First-principles data

| crystal | space group | system | experimental value | functional | remark | calculated optical band gap [eV] |
|---|---|---|---|---|---|---|
| BaIn2O4 | P21/c | on the r2SCAN structure | band gap = 2.8 eV (monoclinic, powder, diffuse reflectance) | G0W0 and the Wannier-Mott model, for the lowest exciton, which may be dark or indirect | with the binding by the Wannier–Mott model | 2.92 |
| SbTeI | C2/m | on the r2SCAN+rVV10 structure | SbTeI (phase not stated): optical gap = 1.28 eV (in the basal plane, E perpendicular to c) | r2SCAN+rVV10 with independent particles and HSE06's gap, where absorption reaches 1 per μm | by direct transitions alone, 0.47 eV above the indirect gap | 1.67 |
| diamond-cubic Ge | Fd-3m | on the r2SCAN structure | - | r2SCAN with independent particles and HSE06's gap, where absorption reaches 1 per μm | - | 0.87 |
| Tl2Hg3Se4 (thallium mercury selenide) | C2/c | on the r2SCAN+rVV10 structure | optical gap = 1.57 eV (at an unstated temperature) | G0W0 and the Wannier-Mott model, for the lowest exciton, which may be dark or indirect | estimated for the indirect exciton, with the direct one at 1.98 eV, and with the binding by the Wannier–Mott model | 1.90 |